Zn2SeS (P-4m2)
functional: DFT (PBEsol)
remark: doubtful: two programs disagree under PBEsol
κ$_l$,avg (300 K): 18.24 W m⁻¹ K⁻¹
in-plane (⊥ c) lattice thermal conductivity at 300 K: 18.87 W m⁻¹ K⁻¹
phonon thermal conductivity along the c-axis at 300 K: 16.97 W m⁻¹ K⁻¹
isotopically pure lattice thermal conductivity κ$_{pure}$ at 300 K, averaged over x, y and z: 19.11 W m⁻¹ K⁻¹

ScAlN2 (P-4m2), -1% biaxial strain in the (001) plane
functional: PET-OMat-S+D3(BJ) (machine-learned potential)
κ$_l$,avg (300 K): 102.1 W m⁻¹ K⁻¹
in-plane (⊥ c) lattice thermal conductivity at 300 K: 118.2 W m⁻¹ K⁻¹
phonon thermal conductivity along the c-axis at 300 K: 69.90 W m⁻¹ K⁻¹
isotopically pure lattice thermal conductivity κ$_{pure}$ at 300 K, averaged over x, y and z: 102.2 W m⁻¹ K⁻¹

magnesium cadmium arsenide (MgCdAs$_4$) (No. 17), (2,2) superlattice
functional: PET-OMat-S (machine-learned potential)
κ$_l$,avg (300 K): 1.869 W m⁻¹ K⁻¹
isotopically pure lattice thermal conductivity κ$_{pure}$ at 300 K, averaged over x, y and z: 1.879 W m⁻¹ K⁻¹

magnesium zinc oxide (Mg$_5$ZnO$_6$) (No. 187), ε$_{biax}$ = -1% in the (11$\bar{2}$0) plane
functional: r2SCAN meta-GGA
κ$_l$,avg (300 K): 31.77 W m⁻¹ K⁻¹
in-plane (⊥ c) lattice thermal conductivity at 300 K: 31.57 W m⁻¹ K⁻¹
phonon thermal conductivity along the c-axis at 300 K: 32.16 W m⁻¹ K⁻¹
isotopically pure lattice thermal conductivity κ$_{pure}$ at 300 K, averaged over x, y and z: 33.21 W m⁻¹ K⁻¹

magnesium zinc oxide (MgZnO$_2$) (No. 156), (3,3) superlattice
functional: r2SCAN meta-GGA
κ$_l$,avg (300 K): 29.86 W m⁻¹ K⁻¹
in-plane (⊥ c) lattice thermal conductivity at 300 K: 37.87 W m⁻¹ K⁻¹
phonon thermal conductivity along the c-axis at 300 K: 13.84 W m⁻¹ K⁻¹
isotopically pure lattice thermal conductivity κ$_{pure}$ at 300 K, averaged over x, y and z: 32.30 W m⁻¹ K⁻¹

3R-CuAlO$_2$
functional: PET-MAD-S 1.6 (machine-learned potential)
κ$_l$,avg (300 K): 61.30 W m⁻¹ K⁻¹
in-plane (⊥ c) lattice thermal conductivity at 300 K: 51.17 W m⁻¹ K⁻¹
phonon thermal conductivity along the c-axis at 300 K: 81.54 W m⁻¹ K⁻¹
isotopically pure lattice thermal conductivity κ$_{pure}$ at 300 K, averaged over x, y and z: 62.30 W m⁻¹ K⁻¹
measured: thermal conductivity 3.5 W/(m K) (delafossite, 298 K), thermal conductivity 3.5 W/(m K) (delafossite, 298 K, bulk material)

Ge$_3$HfO$_8$ (No. 65)
functional: PET-OMat-S (machine-learned potential)
κ$_l$,avg (300 K): 11.77 W m⁻¹ K⁻¹
isotopically pure lattice thermal conductivity κ$_{pure}$ at 300 K, averaged over x, y and z: 11.95 W m⁻¹ K⁻¹

lead silicide (PbSi$_3$) (No. 12)
functional: PET-OMat-S (machine-learned potential)
remark: metallic, and in good metals electrons carry most of the heat; the lattice part leaves out scattering by electrons, so may be too high
κ$_l$,avg (300 K): 10.20 W m⁻¹ K⁻¹
isotopically pure lattice thermal conductivity κ$_{pure}$ at 300 K, averaged over x, y and z: 10.42 W m⁻¹ K⁻¹

magnesium zinc selenide (Mg$_3$ZnSe$_4$) (No. 166), P = 7.5 GPa
functional: PET-OMat-S (machine-learned potential)
κ$_l$,avg (300 K): 3.185 W m⁻¹ K⁻¹
in-plane (⊥ c) lattice thermal conductivity at 300 K: 3.071 W m⁻¹ K⁻¹
phonon thermal conductivity along the c-axis at 300 K: 3.414 W m⁻¹ K⁻¹
isotopically pure lattice thermal conductivity κ$_{pure}$ at 300 K, averaged over x, y and z: 3.240 W m⁻¹ K⁻¹

Mg6ZnO7 (R-3m), at 4 GPa
functional: r2SCAN meta-GGA
κ$_l$,avg (300 K): 21.47 W m⁻¹ K⁻¹
in-plane (⊥ c) lattice thermal conductivity at 300 K: 25.64 W m⁻¹ K⁻¹
phonon thermal conductivity along the c-axis at 300 K: 13.12 W m⁻¹ K⁻¹
isotopically pure lattice thermal conductivity κ$_{pure}$ at 300 K, averaged over x, y and z: 23.12 W m⁻¹ K⁻¹

zinc oxide (ZnO) (No. 216)
functional: DFT (PBEsol)
κ$_l$,avg (300 K): 53.87 W m⁻¹ K⁻¹
measured: ZnO (wurtzite, P63mc): thermal conductivity 60 W/(m K) (300 K)

InAl2PAs2 (I-4m2), -1% uniaxial strain along [110]
functional: PET-MAD-S 1.6 (machine-learned potential)
κ$_l$,avg (300 K): 21.18 W m⁻¹ K⁻¹
in-plane (⊥ c) lattice thermal conductivity at 300 K: 24.69 W m⁻¹ K⁻¹
isotopically pure lattice thermal conductivity κ$_{pure}$ at 300 K, averaged over x, y and z: 21.22 W m⁻¹ K⁻¹

Cd$_2$SeS (No. 156), (2,2) superlattice
functional: r2SCAN meta-GGA
κ$_l$,avg (300 K): 7.140 W m⁻¹ K⁻¹
in-plane (⊥ c) lattice thermal conductivity at 300 K: 7.529 W m⁻¹ K⁻¹
phonon thermal conductivity along the c-axis at 300 K: 6.360 W m⁻¹ K⁻¹
isotopically pure lattice thermal conductivity κ$_{pure}$ at 300 K, averaged over x, y and z: 7.354 W m⁻¹ K⁻¹

zirconium tin oxide (ZrSnO$_4$) (No. 119)
functional: PET-OMat-S+D3(BJ) (machine-learned potential)
κ$_l$,avg (300 K): 14.71 W m⁻¹ K⁻¹
in-plane (⊥ c) lattice thermal conductivity at 300 K: 17.64 W m⁻¹ K⁻¹
phonon thermal conductivity along the c-axis at 300 K: 8.861 W m⁻¹ K⁻¹
isotopically pure lattice thermal conductivity κ$_{pure}$ at 300 K, averaged over x, y and z: 14.90 W m⁻¹ K⁻¹

Mg2SSe (P-4m2), +0.5% biaxial strain in the (100) plane
functional: PET-MAD-S 1.6 (machine-learned potential)
κ$_l$,avg (300 K): 21.29 W m⁻¹ K⁻¹
in-plane (⊥ c) lattice thermal conductivity at 300 K: 22.96 W m⁻¹ K⁻¹
phonon thermal conductivity along the c-axis at 300 K: 17.94 W m⁻¹ K⁻¹
isotopically pure lattice thermal conductivity κ$_{pure}$ at 300 K, averaged over x, y and z: 22.93 W m⁻¹ K⁻¹

magnesium selenide (MgSe) (No. 160)
functional: PET-MAD-S 1.6 (machine-learned potential)
κ$_l$,avg (300 K): 19.31 W m⁻¹ K⁻¹
in-plane (⊥ c) lattice thermal conductivity at 300 K: 19.88 W m⁻¹ K⁻¹
phonon thermal conductivity along the c-axis at 300 K: 18.18 W m⁻¹ K⁻¹
isotopically pure lattice thermal conductivity κ$_{pure}$ at 300 K, averaged over x, y and z: 21.23 W m⁻¹ K⁻¹

NaAlS2 (P-3m1)
functional: r2SCAN meta-GGA
κ$_l$,avg (300 K): 7.274 W m⁻¹ K⁻¹
in-plane (⊥ c) lattice thermal conductivity at 300 K: 9.058 W m⁻¹ K⁻¹
phonon thermal conductivity along the c-axis at 300 K: 3.706 W m⁻¹ K⁻¹
isotopically pure lattice thermal conductivity κ$_{pure}$ at 300 K, averaged over x, y and z: 7.306 W m⁻¹ K⁻¹

B$_5$P$_3$AsSb (No. 160)
functional: r2SCAN meta-GGA
remark: doubtful
κ$_l$,avg (300 K): 153.7 W m⁻¹ K⁻¹
phonon thermal conductivity along the c-axis at 300 K: 49.31 W m⁻¹ K⁻¹
isotopically pure lattice thermal conductivity κ$_{pure}$ at 300 K, averaged over x, y and z: 170.8 W m⁻¹ K⁻¹

anatase TiO$_2$ (No. 141)
functional: PET-OMat-S (machine-learned potential)
κ$_l$,avg (300 K): 7.469 W m⁻¹ K⁻¹
in-plane (⊥ c) lattice thermal conductivity at 300 K: 9.045 W m⁻¹ K⁻¹
phonon thermal conductivity along the c-axis at 300 K: 4.317 W m⁻¹ K⁻¹
isotopically pure lattice thermal conductivity κ$_{pure}$ at 300 K, averaged over x, y and z: 7.486 W m⁻¹ K⁻¹
measured: TiO2 (I41/amd): thermal conductivity 13.9 W/(m K) (film, 345 nm, in the basal plane, 295 K, beam-offset time-domain thermoreflectance), thermal conductivity 4.3 W/(m K) (film, 345 nm, along c, 295 K, time-domain thermoreflectance); TiO2 (anatase, I41/amd): thermal conductivity 5.7 W/(m K) (300 nm polycrystalline sputtered film, through-thickness, electrical conductivity below 3 S/m, pulsed light heating thermoreflectance)

ilmenite-type ZnGeO3 (R-3)
functional: r2SCAN meta-GGA
κ$_l$,avg (300 K): 11.14 W m⁻¹ K⁻¹
in-plane (⊥ c) lattice thermal conductivity at 300 K: 12.47 W m⁻¹ K⁻¹
phonon thermal conductivity along the c-axis at 300 K: 8.486 W m⁻¹ K⁻¹
isotopically pure lattice thermal conductivity κ$_{pure}$ at 300 K, averaged over x, y and z: 11.36 W m⁻¹ K⁻¹

GaAlB2Sb4 (Amm2)
functional: PET-OMAD-S (machine-learned potential)
κ$_l$,avg (300 K): 32.77 W m⁻¹ K⁻¹
isotopically pure lattice thermal conductivity κ$_{pure}$ at 300 K, averaged over x, y and z: 34.03 W m⁻¹ K⁻¹

In$_4$P$_3$Bi (No. 215)
functional: PET-OMat-S+D3(BJ) (machine-learned potential)
κ$_l$,avg (300 K): 6.790 W m⁻¹ K⁻¹
isotopically pure lattice thermal conductivity κ$_{pure}$ at 300 K, averaged over x, y and z: 6.804 W m⁻¹ K⁻¹

tin lead titanium oxide (SnPbTi$_2$O$_6$) (No. 107)
functional: r2SCAN meta-GGA
remark: doubtful: two programs disagree under PBEsol
κ$_l$,avg (300 K): 3.448 W m⁻¹ K⁻¹
in-plane (⊥ c) lattice thermal conductivity at 300 K: 4.041 W m⁻¹ K⁻¹
isotopically pure lattice thermal conductivity κ$_{pure}$ at 300 K, averaged over x, y and z: 3.458 W m⁻¹ K⁻¹

LaNbO4 (I41/amd)
functional: PET-OMAD-S+D3(BJ) (machine-learned potential)
κ$_l$,avg (300 K): 2.759 W m⁻¹ K⁻¹
in-plane (⊥ c) lattice thermal conductivity at 300 K: 2.438 W m⁻¹ K⁻¹
phonon thermal conductivity along the c-axis at 300 K: 3.402 W m⁻¹ K⁻¹
isotopically pure lattice thermal conductivity κ$_{pure}$ at 300 K, averaged over x, y and z: 2.761 W m⁻¹ K⁻¹

Sr$_2$STe (No. 160)
functional: PET-OMat-S (machine-learned potential)
κ$_l$,avg (300 K): 2.450 W m⁻¹ K⁻¹
in-plane (⊥ c) lattice thermal conductivity at 300 K: 2.424 W m⁻¹ K⁻¹
phonon thermal conductivity along the c-axis at 300 K: 2.501 W m⁻¹ K⁻¹
isotopically pure lattice thermal conductivity κ$_{pure}$ at 300 K, averaged over x, y and z: 2.475 W m⁻¹ K⁻¹

alpha-SnS (No. 62)
functional: PET-OMAD-S (machine-learned potential)
remark: doubtful: it relaxed to a cell whose proportions differ from the given one's by over 8%
κ$_l$,avg (300 K): 1.864 W m⁻¹ K⁻¹
isotopically pure lattice thermal conductivity κ$_{pure}$ at 300 K, averaged over x, y and z: 1.885 W m⁻¹ K⁻¹
measured: thermal conductivity 1.918 W/(m K) (polycrystal, 99% dense, 323 K, total conductivity from thermal diffusivity)

VFeSb (F-43m)
functional: PET-OMat-S (machine-learned potential)
κ$_l$,avg (300 K): 18.38 W m⁻¹ K⁻¹
isotopically pure lattice thermal conductivity κ$_{pure}$ at 300 K, averaged over x, y and z: 18.51 W m⁻¹ K⁻¹
measured: thermal conductivity 13 W/(m K) (300 K)

Mg2ZnO3 (I4/mmm)
functional: r2SCAN meta-GGA
κ$_l$,avg (300 K): 20.86 W m⁻¹ K⁻¹
in-plane (⊥ c) lattice thermal conductivity at 300 K: 23.82 W m⁻¹ K⁻¹
isotopically pure lattice thermal conductivity κ$_{pure}$ at 300 K, averaged over x, y and z: 21.56 W m⁻¹ K⁻¹

scandium gold tin germanide (Sc$_2$Au$_2$SnGe) (No. 115)
functional: DFT (PBEsol)
remark: doubtful
κ$_l$,avg (300 K): 10.33 W m⁻¹ K⁻¹
isotopically pure lattice thermal conductivity κ$_{pure}$ at 300 K, averaged over x, y and z: 10.39 W m⁻¹ K⁻¹

Al$_3$P$_2$As (No. 156), P = 3 GPa
functional: PET-OMat-S (machine-learned potential)
κ$_l$,avg (300 K): 46.67 W m⁻¹ K⁻¹
in-plane (⊥ c) lattice thermal conductivity at 300 K: 53.24 W m⁻¹ K⁻¹
phonon thermal conductivity along the c-axis at 300 K: 33.53 W m⁻¹ K⁻¹
isotopically pure lattice thermal conductivity κ$_{pure}$ at 300 K, averaged over x, y and z: 46.67 W m⁻¹ K⁻¹

MgAgAs-type LuNiSb
functional: DFT (PBEsol)
κ$_l$,avg (300 K): 12.32 W m⁻¹ K⁻¹
isotopically pure lattice thermal conductivity κ$_{pure}$ at 300 K, averaged over x, y and z: 12.53 W m⁻¹ K⁻¹
measured: thermal conductivity 5.9 W/(m K) (polycrystal, 300 K, less the electrons' part, laser flash)

indium phosphide (InP), shear strain of +1.2% between the [110] and [001] directions
functional: PET-OMAD-S (machine-learned potential)
κ$_l$,avg (300 K): 57.66 W m⁻¹ K⁻¹
isotopically pure lattice thermal conductivity κ$_{pure}$ at 300 K, averaged over x, y and z: 58.23 W m⁻¹ K⁻¹
measured: unstrained InP (cubic, F-43m): thermal conductivity 70 W/(m K)